Simulation summary

r2SCAN+D4 gives Mn5Si3-type Zr5Si3 (space group P63/mcm) a formation enthalpy of -0.88 eV atom⁻¹. In experiments on Zr5Si3 (P63/mcm), the formation enthalpy is -576 kJ/mol (298 K). PET-OMAD, Reuss's bound at 300 K, on a structure that the potential relaxed and DFT didn't gives V₂GeC MAX phase a bulk modulus B_0 of 166 GPa. When it is measured, the bulk modulus is 165 GPa (MAX phase). PET-OMATPES (a learned potential that was trained on r2SCAN), at its own relaxed structure and not DFT's predicts that L21 Co₂TiGa has a volume of 12.2 Å^3/atom. Experimentally, it has a volume of 12.50 Å³/atom (diffraction). RPBE predicts that Ba₂CuTeO₆ (space group C2/m, #12) (remark: it relaxed far from the starting structure; in its own antiferromagnetic order) has a magnetic moment per atom of 0.00 Bohr magnetons per atom. r2SCAN+D3 predicts that cubic strontium dichloride (remark: of the electrons alone, at long wavelengths) has a refr. index of 1.67 and a linear birefringence of 0.000. When SrCl2 (Fm-3m) is measured, the refractive index is 1.65 (at 589 nm). PBE0 gives C14 Laves phase NbFe₂ (space group P6₃/mmc, #194) a length of lattice vector a of 4.961 Å and a length of lattice vector c of 8.056 Å. When it is measured, a = 4.838, c = 7.885 Å (C14 Laves, powder XRD). hybrid DFT (HSE06) gives CsNbB₂O₆ (space group Pmn2₁, #31) a volume of 14.9 Å^3/atom. In experiments on CsNbB2O6 (Pmn21), the volume is 14.58 Å³/atom (diffraction). hybrid DFT (HSE06) gives zinc blende copper monochloride a highest Γ phonon frequency (with NAC) of 196 cm^-1 and a long-wavelength LO phonon frequency ω_LO of 196 cm^-1. As measured, CuCl (F-43m) has a zone-centre LO phonon of 220 cm⁻¹. vdW-DF3-opt2 predicts that A15 V3Ge (space group Pm-3n) has a bulk modulus B_0 of 194 GPa. In experiments on it, the bulk modulus is 169.2 GPa (298 K, adiabatic). BLYP gives HoPO₄ (holmium(III) phosphate) (space group I4₁/amd, #141) a highest Γ phonon frequency (with NAC) of 1117 cm^-1. OFR2 gives defect chalcopyrite HgGa2Se4 (space group I-4) a length of lattice vector a of 5.737 Å and a length of lattice vector c of 10.785 Å. As measured, it has a = 5.715, c = 10.78 Å (defect chalcopyrite, 298 K). LAK predicts that farringtonite magnesium orthophosphate has a formation enthalpy of -2.88 eV atom⁻¹. Experiment gives it a formation enthalpy of -3780.7 kJ/mol (298 K).